## nickel monoaluminide (R-3m)
r²SCAN results
electronic density of states near the Fermi level (within about 0.2 eV): 0.382 states/eV per atom
average v$_{F}$: 6.591 10⁵ m/s
energy relative to the CsCl-type phase: 276.2 meV atom⁻¹

## NpSe (Fm-3m)
HSE06 results
electronic density of states near the Fermi level (within about 0.2 eV): 1.134 states/eV per atom
spin polarization near E$_{F}$: 69.57 %
largest on-site spin moment: 3.762 μB
experiment: ordered moment = 1.3 μB (for Np)